crystal & symmetry & case & method & volume per atom [Å^3/atom] & experiment \\
\hline
CuAu-ordered GaAlAs2 & P-4m2 & - & PET-OMAD-S (machine-learned potential) & 22.8 & - \\
monoclinic HfO$_2$ & P2$_1$/c & +1.5% equibiaxial strain in (001) & PET-OMat-S (machine-learned potential) & 11.9 & unstrained HfO2 (P21/c): volume 11.53 Å³/atom (diffraction) \\